Simulation summary

| Crystal | Symmetry | System | Theory | Remark | Result | lab value |
|---|---|---|---|---|---|---|
| B19 MoIr | Pmma | (001) surface, 9.6 Å film | DFT-r2SCAN | - | surface energy 2.6 J/m² | - |
| AsGaIn2Sb2 | Imm2, No. 44 | (010) face, 20.2 Å thick film | RPBE | - | ionization potential 4.3 eV | - |
| BiSbSeTe2 | P1 | neutral Se interstitial, 30-atom cell | PBE+D3(BJ) | - | largest shift of a host atom 0.811 Å | - |
| IrPd3 | P2_1/m, No. 11 | (010) face, 7.7 Å thick film | PW91 | - | density of states within about 0.2 eV of the Fermi level 1.634 states/eV per atom | - |
| HfSn5C6 | P31m | - | PET-MAD-S 1.6 (machine-learned potential) | doubtful: the cell and its end members may not have kept one structure | energy of mixing from SnC and HfC in the P63mc structure 85.72 meV/atom | - |
| ordered Ga0.2Al0.8Sb | Cm, No. 8 | neutral vacant Sb site (Va_{Sb}) (next to 3 Al and 1 Ga), 50-atom supercell, elemental reference states | DFT-PBEsol | doubtful | formation energy 3.2 eV | - |
| ordered GeSe1.5S0.5 | Cm, No. 8 | - | PBE+D3(BJ) | - | volume 28 Å³ per atom | - |
| layered hexagonal NSc | - | (11-20) face, 9.2 Å thick film | DFT-PBE | - | ionization potential 3.1 eV | - |
| GeSi5 | P-1, No. 2 | - | DFT-PBE | - | lattice constant a 3.908 Å; lattice constant b 6.756 Å; lattice constant c 10.32 Å | - |
| C2SiTa | P3m1, No. 156 | substitutional P impurity at the C site (P_{C}) (site 5 of 6), 1 in every 18 substituted | DFT-PBE | doubtful: it includes the strain energy of another functional's geometry | substitution energy 0.3 eV | - |
| MoSSe | C2/m, No. 12 | - | PET-OMat-S+D3(BJ) (machine-learned potential) | - | volume 19 Å³ per atom | - |
| SnGe7Si4 | P3m1 | - | PET-MAD-S 1.6 (machine-learned potential) | - | shear modulus (Hill average) 41.24 GPa; Young's modulus (Hill average) 102.8 GPa; elastic constant C11 125.5 GPa; elastic constant C12 44.51 GPa; elastic constant C13 28.39 GPa; elastic constant C33 155.5 GPa | - |
| InO4ScZn | R3m, No. 160 | - | MACE-MPA-0 (machine-learned potential) | - | shear modulus (Hill average) 50.08 GPa; Young's modulus (Hill average) 133.7 GPa; elastic constant C11 218.7 GPa; elastic constant C12 130.9 GPa; elastic constant C13 79.54 GPa; elastic constant C33 204.5 GPa | - |
| NaCl-type SeSn | - | (001) face, 15.0 Å thick film | SCAN | - | ionization potential 4.0 eV | SeSn (orthorhombic (GeS-type, Pnma)): ionisation energy 4.92 eV ((100) face, XPS secondary cut-off) |
| AlMo3 | Immm, No. 71 | (010) face, 6.6 Å thick film | PW91 | - | surface energy 2.5 J/m² | - |
| HfNiSi4Ti2 | Pm, No. 6 | - | DFT-PBEsol | - | formation energy -0.6 eV per atom | - |
| Ni2Pt | Immm, No. 71 | (100) face, 4.0 Å thick film | vdW-DF-C09 | - | work function 4.6 eV | - |
| AlCu3 | P2_1/m, No. 11 | (010) face, 8.1 Å thick film | PBE+D3 | doubtful | density of states within about 0.2 eV of the Fermi level 0.312 states/eV per atom | - |
| GeHfO4 | Cmmm, No. 65 | (100) face, 9.7 Å thick film | DFT (LDA) | - | surface energy 1.3 J/m² | - |
| Al4CuPt | R-3m, No. 166 | neutral Cu interstitial (Cu_{i}), 24-atom supercell, elemental reference states | SevenNet-l3i5 (machine-learned potential) | - | formation energy -0.3 eV | - |
| HgZn7S8 | Pm | - | Stillinger-Weber (force field) | - | bulk modulus 82 GPa | - |
| InBPSb | P3m1 | - | DFT-PBEsol | - | computed band gap 0.2 eV | - |
| Li2MnO2 | P-3m1 | (0001) surface, 10.5 Å film | DFT-PBEsol | - | surface energy 0.5 J/m² | - |
| perovskite F3KZn | - | neutral vacant K site (Va_{K}), 35-atom supercell | DFT-r2SCAN | doubtful | net spin moment of the cell 1 μB | - |
| SnGeSi2O8 | C2 | - | MACE-MPA-0 (machine-learned potential) | - | shear modulus (Hill average) 24.59 GPa; Young's modulus (Hill average) 50.40 GPa; highest zone-centre vibration of the computed cell 1042 cm⁻¹; Poisson's ratio (Hill average) 0.025; longitudinal speed of sound in a polycrystal 4.034 km/s; transverse speed of sound in a polycrystal 2.816 km/s | - |
| palmierite-type Ba3Nb2O8 | - | - | DFT-PBEsol | - | lattice constant a 6.023 Å; lattice constant c 21.35 Å; density 5.390 g/cm³; mean distance to the nearest neighbour 2.028 Å; mean distance from Nb to its 4 nearest neighbours 1.847 Å | a = 6.048, c = 21.289 Å (diffraction) |
| chalcopyrite MgSiAs2 | I-42d | (110) surface, 8.4 Å film | WC | doubtful: it includes the strain energy of another functional's geometry | surface energy 0.7 J/m² | - |
| WMo | Pmm2 | (010) surface, 20.0 Å film | DFT-r2SCAN | - | surface energy 3.3 J/m² | - |
| MgZn5O6 | R3 | neutral Zn vacancy (site 2 of 3), 24-atom cell | DFT-PBE | doubtful: the moment doesn't fit the electron count, so bands are partly filled on this k-mesh | net spin moment of the cell 1.732 μB; largest spin moment on one atom 0.292 μB | - |
| ordered Sn0.5Ge1.5Pb | I-4m2, No. 119 | - | DFT-PBE | - | volume 32 Å³ per atom | - |
| ordered Mg0.25Zn0.5Cd0.25O | Pm, No. 6 | - | DFT-PBE | - | hole mass (harmonic mean over directions) 0.484 m_e | - |
| Ga2LaO6Y | R32, No. 155 | - | DFT-PBEsol | doubtful: it includes the strain energy of another functional's geometry | energy of mixing from GaYO3 and GaLaO3 in the R-3c structure 10.91 meV/atom | - |